Simulation summary

Pb5S4Se [R-3m, rhombohedral] was studied in MACE-MPA-0 (machine-learned potential), where its volume equals 27.8 Å³ per atom.
AgCoO2 [R-3m, rhombohedral] was studied in r2SCAN, where its volume equals 10.9 Å³ per atom.
Within r2SCAN, bct In is found to have a volume of 26.3 Å³ per atom. Measurements on it find a volume of 26.02 Å³/atom (diffraction).
Cd2SeS [Pmn21, orthorhombic] was studied in PBE, where its volume equals 27.9 Å³ per atom.